First-principles data

tetragonal Sr<sub>2</sub>Cu<sub>2</sub>HgO<sub>2</sub>Se<sub>2</sub> (I4/mmm) by MACE-MPA-0 (machine-learned potential) => volume 19 Å³ per atom
Ba5Au2O8 (I4/mmm) by DFT-PBEsol => volume 17 Å³ per atom
orthorhombic Nb-V-Cr compound Nb<sub>4</sub>VCr (Amm2) by PET-OMat-S (machine-learned potential) => volume 16 Å³ per atom
monoclinic MgAgSe<sub>2</sub>O<sub>6</sub> (C2/m), uniaxial [100] strain of +1.2% by DFT-HSE06 => volume 15 Å³ per atom
chalcopyrite silver aluminium telluride by PET-MAD-S 1.6+D3(BJ) (machine-learned potential) => volume 30 Å³ per atom; vs experiment: volume 29.31 Å³/atom (diffraction)
Rh3Ir (Pm-3m), -1.5% uniaxial strain along [001] by optB88-vdW => volume 14 Å³ per atom
rhombohedral indium gallium selenide InGaSe<sub>2</sub> (R-3m) by vdW-DF-C09 => volume 24 Å³ per atom
orthorhombic yttrium lutetium zirconium phosphide YLu<sub>3</sub>Zr<sub>2</sub>P<sub>6</sub> (Amm2), -0.75% equibiaxial strain in (010) by DFT-PBEsol => volume 19 Å³ per atom
orthorhombic hafnium tungsten silicide HfW<sub>2</sub>Si<sub>6</sub> (C222) by MS2 => volume 14 Å³ per atom
tetragonal aluminium phosphide (P4<sub>2</sub>/mnm), -3% equibiaxial strain in (100) by DFT-r2SCAN => volume 21 Å³ per atom
Ba2PtSe (P4/mmm) by DFT-r2SCAN => volume 35 Å³ per atom
Y2Ag4Ga3Si (Amm2) by DFT-r2SCAN => volume 19 Å³ per atom
cubic magnesium mercury sulfide Mg<sub>3</sub>HgS<sub>4</sub> (P-43m), uniaxial [001] strain of -1.5% by MS0 => volume 23 Å³ per atom
Nb3FeRh2 (P4/mmm) by PET-OMat-S (machine-learned potential) => volume 15 Å³ per atom
tetragonal RbCdF<sub>2</sub>Cl (P4mm) by DFT-PBEsol => volume 23 Å³ per atom
cubic Sc-Pd-Ni-In compound ScPdNiIn (F-43m) by DFT-HSE06 => volume 16 Å³ per atom
rhombohedral AuSbF<sub>6</sub> (R-3) by BLYP => volume 19 Å³ per atom
In2AlP2As (P3m1) by PET-MAD-S 1.6 (machine-learned potential) => volume 25 Å³ per atom
cubic nickel aluminum germanide NiAlGe (F-43m), uniaxial [110] strain of +1.6% by SevenNet-l3i5 (machine-learned potential) => volume 15 Å³ per atom
orthorhombic Al<sub>2</sub>NP (Pmn2<sub>1</sub>), at 3 GPa by PET-MAD-S 1.6 (machine-learned potential) => volume 14 Å³ per atom
BaHOBr (P63mc) by HSEsol+SOC => volume 23 Å³ per atom
orthorhombic tungsten titanium carbide WTi<sub>3</sub>C<sub>4</sub> (Pmm2) by DFT-PBEsol => volume 10 Å³ per atom
trigonal silver hexafluorotitanate (P-31m) by AM05 => volume 15 Å³ per atom
monoclinic W<sub>3</sub>MoS<sub>7</sub>O (Pm) by r²SCAN+D3(BJ) => volume 17 Å³ per atom